First-principles data

Calculations on rhombohedral Lu3 Pt4 (R-3, rhombohedral) with r²SCAN+rVV10 yield a bulk modulus K of 141 GPa.
With HSE06, we obtain for Li2ZnSiO4 (Pmn21) a volume of 10.1 A^3/atom.
Calculations on tetragonal Cu1 F4 Sr1 (I4/mcm, tetragonal) with r²SCAN+U yield a volume of 14.1 A^3/atom. Experiment gives it a volume of 14.16 Å³/atom (diffraction).
With the study of adsorption in HSE06+D4 (starting from r²SCAN's structures), we obtain for monoclinic Ga2 I8 Mn1(110) surface (C2/m, monoclinic) a CO adsorption energy (HSE06+D4) of -0.10 eV.
With r2SCAN, we obtain for orthorhombic N48 Os1 W23 (C222, orthorhombic) an E_form of -0.24 eV per atom.
With r²SCAN+rVV10, we obtain for tetragonal Al1 Au1 Cu1 In1 Se4(121) surface (I-4, tetragonal) a surface energy per unit area of 0.50 J m-2.
With r2SCAN, we obtain for orthorhombic Ni2 Si3 (Pnma, orthorhombic) a volumetric mass density of 5.19 g/cm3, a decomposition energy ΔEd (compound minus competing phases) of 184 meV/atom, an E_coh per atom of 4.88 eV per atom and an electronic density of states at the Fermi level N(EF) of 0.20 per eV per atom.
With HSE06, we obtain for monoclinic O8 Sb2 Zn3 (C2/c, monoclinic) a calculated band gap of 3.41 eV.